LiTaO3 (P-1) was studied in r²SCAN+D3(BJ), where its average volume per atom equals 12.0 Å³ per atom. Measurements on LiTaO3 (R3c) find a volume of 10.56 Å³/atom (diffraction).

Within PET-OMAD-S (machine-learned potential), Cu2TaTi (Pmmm, No. 47) is found to have an average volume per atom of 14.1 Å³ per atom.

ScInN2 (R-3m) (+1.5% biaxial strain in the (0001) plane) was studied in PBEsol, where its average volume per atom equals 12.1 Å³ per atom.

SiC2N4 (Pn-3m, No. 224) (at 2 GPa) was studied in HSE06, where its average volume per atom equals 20.5 Å³ per atom.

Within PET-MAD-S 1.6 (machine-learned potential), HfSnO4 (I41/amd) is found to have an average volume per atom of 13.0 Å³ per atom.

ordered HgSe0.4Te0.6 (R3m, No. 160) (ε_[1-100] = +0.75%, uniaxial) was studied in r²SCAN, where its average volume per atom equals 33.1 Å³ per atom.

CrPt2Pd (P4/mmm) was studied in PBEsol, where its average volume per atom equals 14.3 Å³ per atom.

Ti2Se3 (R-3c, No. 167) (+0.5% (0001) biaxial strain) was studied in r²SCAN, where its average volume per atom equals 20.9 Å³ per atom.